First-principles data

compound, symmetry, system, functional, remark, result, experiment
Ge2Ir, No. 58, -, PET-OMat-S (machine-learned potential), -, lowest optical phonon at the zone centre (negative if imaginary) 60.73 cm⁻¹, -
ScIn4N5, I-4m2, -, PET-MAD-S 1.6 (machine-learned potential), without LO-TO splitting, highest zone-center phonon 620 cm-1, -
MnPtSe4, No. 2, -, MS0, -, magnetic moment 0.00 μB/atom, -
ordered CdGe0.5Sn1.5Se3, No. 12, -, PBEsol, doubtful: the cell and its end members may not have kept one structure, energy of mixing from CdSnSe2 and GeSnSe2 in the P4/mmm structure 6.583 meV/atom, -
NbRu2Al, Fm-3m, "+1.5% uniaxial strain along [111], other dimensions held", r2SCAN, -, mean distance to the nearest neighbour 2.669 Å; shortest distance from Al to its first shell of neighbours 2.669 Å; longest distance from Al to its first shell of neighbours 2.706 Å, -
NbS2Se2Sn, No. 164, -2.4% (0001) biaxial strain, r2SCAN+D3(BJ), -, "density of states within about 0.2 eV of the Fermi level 0.330 states/eV per atom; energy relative to the unstrained cell 14.15 meV/atom; mean in-plane stress, positive in tension -4.372 GPa", -
CoFe2NiP4Pd4, No. 121, -, MACE-MPA-0 (machine-learned potential), -, lowest optical phonon at the zone centre (negative if imaginary) 65.96 cm⁻¹, -
GaIn2Na3O6, No. 162, uniaxial strain ε = -2% along [0001], PBEsol, -, static dielectric constant 11.5, -
ordered Ca2Pd2Zn0.5Hg0.5, No. 12, -, r2SCAN, -, density of states within about 0.2 eV of the Fermi level 0.412 states/eV per atom, -
AuInZr, No. 186, -, SevenNet-l3i5 (machine-learned potential), -, elastic constant C44 31.15 GPa; Poisson's ratio (Hill average) 0.369; longitudinal speed of sound in a polycrystal 3.261 km/s; transverse speed of sound in a polycrystal 1.488 km/s; elastic Debye temperature 179.3 K, -
Al2As6GaIn3, No. 156, -, SCAN0, -, calculated smallest direct gap 1.643 eV, -
YPt2Si2, I4/mmm, -, r2SCAN+rVV10, -, density of states within about 0.2 eV of the Fermi level 0.529 states/eV per atom, -
CuZnIn, F-43m, -, LDA, -, density of states within about 0.2 eV of the Fermi level 0.315 states/eV per atom; mean Fermi velocity 13.12 10⁵ m/s, -
hexagonal GaP, -, +3% (11-20) biaxial strain, PET-MAD-S 1.6 (machine-learned potential), -, volume 21.2 Å³/atom, unstrained GaP (F-43m): volume 20.24 Å³/atom (diffraction)
NbNiTi2, No. 123, -, r2SCAN, -, volume 15.3 Å³/atom, -
BaCaOS, No. 186, -, PBEsol, -, shear modulus (Hill average) 18.91 GPa; Young's modulus (Hill average) 50.66 GPa; elastic constant C11 77.27 GPa; elastic constant C12 41.14 GPa; elastic constant C13 43.26 GPa, -